First-principles data

Q: What does DD-r²SCANH with spin-orbit coupling give for scheelite LiYF4 (on the r2SCAN structure)?
A: The calculated band gap is 13.65 eV.
Experiment gives it an optical gap of 10.7 eV (single crystal, reflection spectra).

Task: estimate the HSE06 result for K4 Nb2 S11 [Pca2_1, No. 29] (on the r2SCAN+rVV10 structure).
Answer: calculated band gap 2.29 eV

Q: What does r²SCAN0 give for B3 Ca4 O10 Pr1 [Cm, No. 8] (remark: 4f levels left out)?
A: The calculated band gap is 7.17 eV.

Task: estimate the MS2 result for Cs3Sb2I9 [P-3m1].
Answer: calculated band gap 1.55 eV
As measured, it has a band gap of 2.05 eV (layered perovskite).

Task: estimate the r²SCAN0 result for Au1 Se1 [C2/m, No. 12].
Answer: calculated band gap 1.40 eV
As measured, Au1 Se1 (C2/m) has a band gap of 0.6 eV (α, bulk).

Task: estimate the r²SCAN+D4 result for hexagonal YInO3 [P6_3cm, No. 185].
Answer: calculated band gap 2.66 eV
Experimentally, YInO3 (P63cm) has a band gap of 3.8 eV (powder, diffuse reflectance edge).

Task: estimate the LC-ωPBE result for B6 Ba2 H4 O13 [P2_1, No. 4] (on the r2SCAN structure).
Answer: calculated band gap 12.92 eV

Task: estimate the PBE0 result for Cs3Bi2Br9 perovskite.
Answer: calculated band gap 3.98 eV
Experiment gives Cs3Bi2Br9 (P-3m1) a band gap of 2.54 eV (undoped).